Computed values

- bunsenite (NiO): DFT-PBEsol longitudinal sound velocity 6.77 km/s, shear-wave speed 3.28 km/s, T_D 524 K [observed: longitudinal speed of sound = 6.58 km/s (298 K), transverse speed of sound = 3.68 km/s (293 K), Debye temperature = 595 K (NaCl-type, T -> 0 K)]
- α-CuInSe2: BLYP longitudinal sound velocity 3.73 km/s, shear-wave speed 2.02 km/s, T_D 221 K [observed: longitudinal speed of sound = 4.143 km/s (polycrystal, 295 K, ultrasonic pulse-echo), transverse speed of sound = 2.1 km/s (diamond-like, literature experiment), Debye temperature = 221.9 K (chalcopyrite)]
- LuCo3B2 (space group P6/mmm): r²SCAN+D3 longitudinal sound velocity 6.52 km/s, shear-wave speed 3.87 km/s, T_D 585 K [observed: Debye temperature = 476 K (calorimetric, specific heat)]
- fcc Cu: BLYP longitudinal sound velocity 4.45 km/s, shear-wave speed 2.10 km/s, T_D 299 K [observed: longitudinal speed of sound = 5010 m/s (298 K, rolled), transverse speed of sound = 2243 m/s (polycrystal, unstressed, polarized parallel to later stress axis, EMAR), Debye temperature = 315 K (fcc, 298 K)]
- spinel CuRh2S4 (space group Fd-3m): SCAN longitudinal sound velocity 5.51 km/s, shear-wave speed 2.55 km/s, T_D 334 K
- YB6 (space group Pm-3m): DFT-r2SCAN longitudinal sound velocity 8.89 km/s, shear-wave speed 4.81 km/s, T_D 682 K [observed: Debye temperature = 922 K]
- alpha-Al2O3 (space group R-3c): rVV10 longitudinal sound velocity 10.5 km/s, shear-wave speed 6.12 km/s, T_D 974 K [observed: longitudinal speed of sound = 11.15 km/s (corundum), transverse speed of sound = 6.37 km/s (at room temperature, by ultrasonic interferometry, on a polycrystal), Debye temperature = 1033 K (corundum, 298 K, from elastic constants)]
- rocksalt RbF (space group Fm-3m): AM05 longitudinal sound velocity 3.35 km/s, shear-wave speed 1.91 km/s, T_D 221 K [observed: longitudinal speed of sound = 3.416 km/s (rock salt, 295 K, Hill average of single-crystal constants, ultrasonic pulse), transverse speed of sound = 1.82 km/s (rock salt, polycrystal), Debye temperature = 216 K (NaCl structure, 298 K, from Debye-Waller factors, X-ray/neutron diffraction or Mossbauer)]
- blue bronze K3Mo10O30: revPBE longitudinal sound velocity 3.97 km/s, shear-wave speed 2.29 km/s, T_D 234 K [observed: K0.30MoO3 (alloy, C2/m): Debye temperature = 320 K (calorimetric, low-temperature specific heat)]
- kagome Fe3Sn2: DFT-r2SCAN longitudinal sound velocity 4.11 km/s, shear-wave speed 2.30 km/s, T_D 293 K
- hcp Cd (space group P63/mmc): r²SCAN+D4 longitudinal sound velocity 3.14 km/s, shear-wave speed 1.71 km/s, T_D 194 K [observed: longitudinal speed of sound = 2780 m/s (293 K), transverse speed of sound = 1.5 km/s (293 K, isotropic solid), Debye temperature = 209 K (low-temperature value)]
- ferroelectric LiTaO3 (space group R3c): r²SCAN+D4 longitudinal sound velocity 5.91 km/s, shear-wave speed 3.55 km/s, T_D 534 K [observed: longitudinal speed of sound = 6.2 km/s (single crystal), transverse speed of sound = 3.6 km/s, Debye temperature = 527.6 K (trigonal, 298 K, from elastic constants, Hill average of single-crystal elastic constants)]
- LaTe3 (space group Cmcm): r²SCAN+rVV10 longitudinal sound velocity 3.32 km/s, shear-wave speed 1.88 km/s, T_D 187 K [observed: Debye temperature = 180 K (from the low-temperature heat capacity, on a single crystal)]
- chalcopyrite CdSnAs2: optB86b-vdW longitudinal sound velocity 3.83 km/s, shear-wave speed 2.02 km/s, T_D 218 K [observed: transverse speed of sound = 2.06 km/s, Debye temperature = 234.4 K (T to 0 K)]
- rhombohedral Ni3S2: revPBE longitudinal sound velocity 5.68 km/s, shear-wave speed 3.01 km/s, T_D 417 K
- Nb3Ir (space group Pm-3n): DFT (LDA) longitudinal sound velocity 5.75 km/s, shear-wave speed 3.01 km/s, T_D 391 K [observed: Debye temperature = 409 K (A15)]
- cubic Mg2Ge: BLYP longitudinal sound velocity 5.79 km/s, shear-wave speed 3.70 km/s, T_D 428 K [observed: Debye temperature = 492 K (single crystal, from elastic constants)]
- Os (space group P63/mmc): revTPSS longitudinal sound velocity 6.03 km/s, shear-wave speed 3.57 km/s, T_D 490 K [observed: longitudinal speed of sound = 5.75 km/s (polycrystal, 293 K), transverse speed of sound = 3340 m/s, or 3.34 km/s (hcp), Debye temperature = 500 K (0 K)]
- altaite (PbTe): rev-vdW-DF2 longitudinal sound velocity 3.06 km/s, shear-wave speed 1.78 km/s, T_D 171 K [observed: longitudinal speed of sound = 2807 m/s, transverse speed of sound = 1610 m/s (300 K, ultrasonic pulse-echo), Debye temperature = 168 K (rocksalt, single crystal, calorimetric, thermal relaxation calorimetry)]
- rocksalt LaN (space group Fm-3m): r²SCAN+D4 longitudinal sound velocity 5.81 km/s, shear-wave speed 3.27 km/s, T_D 409 K [observed: Debye temperature = 300 K (calorimetric)]
- CrP4 (space group C2/c): DFT-PBEsol longitudinal sound velocity 8.39 km/s, shear-wave speed 5.19 km/s, T_D 688 K
- bcc V: optB86b-vdW longitudinal sound velocity 5.96 km/s, shear-wave speed 2.10 km/s, T_D 289 K [observed: longitudinal speed of sound = 6023 m/s, or 6.023 km/s (293 K), transverse speed of sound = 2774 m/s (293 K), Debye temperature = 399 K (calorimetric, limit T to 0 K)]
- CaF2 (space group Fm-3m): AM05 longitudinal sound velocity 6.48 km/s, shear-wave speed 3.54 km/s, T_D 490 K [observed: longitudinal speed of sound = 6.68 km/s (fluorite, isotropic polycrystalline average), transverse speed of sound = 3.665 km/s (fluorite, 295.5 K, Hill average of single-crystal constants, pulse ultrasonic), Debye temperature = 474 K (representative value)]
- Na2Ti2As2O (space group I4/mmm): DFT-r2SCAN longitudinal sound velocity 5.47 km/s, shear-wave speed 3.17 km/s, T_D 390 K
- Sr (space group Fm-3m): optB86b-vdW longitudinal sound velocity 2.82 km/s, shear-wave speed 1.61 km/s, T_D 131 K [observed: longitudinal speed of sound = 2.7 km/s, transverse speed of sound = 1520 m/s, Debye temperature = 140 K (fcc, calorimetric, from specific heat between θ/2 and θ)]
- B20 PdGa: revPBE longitudinal sound velocity 4.41 km/s, shear-wave speed 2.26 km/s, T_D 302 K
- LuCoC2 (space group Amm2): revPBE+D3 longitudinal sound velocity 5.87 km/s, shear-wave speed 3.39 km/s, T_D 497 K [observed: Debye temperature = 444 K (orthorhombic CeNiC2-type, calorimetric, low temperature specific heat)]
- MgAl2O4 spinel: vdW-DF-cx longitudinal sound velocity 9.50 km/s, shear-wave speed 5.26 km/s, T_D 809 K [observed: longitudinal speed of sound = 9730 m/s (spinel, polycrystal), transverse speed of sound = 5.494 km/s (spinel, single crystal, 298 K, Hill average from single-crystal elastic constants), Debye temperature = 862 K (300 K, from elastic constants, derived from measured elastic moduli at T)]
- Co2SiO4 (space group Pnma): DFT (LDA) longitudinal sound velocity 6.82 km/s, shear-wave speed 3.28 km/s, T_D 515 K [observed: longitudinal speed of sound = 7.004 km/s (olivine, single crystal, 298 K, Hill average of single-crystal constants, resonance), transverse speed of sound = 3.63 km/s (olivine, 298 K, Hill average from measured single-crystal elastic constants, resonance), Debye temperature = 548 K (single crystal, from elastic constants, mean sound speed from measured single-crystal elastic constants)]
- trirutile-type NiTa2O6: r²SCAN+D4 longitudinal sound velocity 6.32 km/s, shear-wave speed 3.35 km/s, T_D 487 K
- skutterudite CoSb3: DFT-r2SCAN longitudinal sound velocity 4.87 km/s, shear-wave speed 2.95 km/s, T_D 339 K [observed: longitudinal speed of sound = 4.65 km/s (skutterudite, 298 K, 95% dense), transverse speed of sound = 2.8 km/s (skutterudite, 298 K, 95% dense), Debye temperature = 307 K (from the speed of sound)]
- YbIn3 (space group Pm-3m): DFT-r2SCAN longitudinal sound velocity 3.30 km/s, shear-wave speed 1.94 km/s, T_D 221 K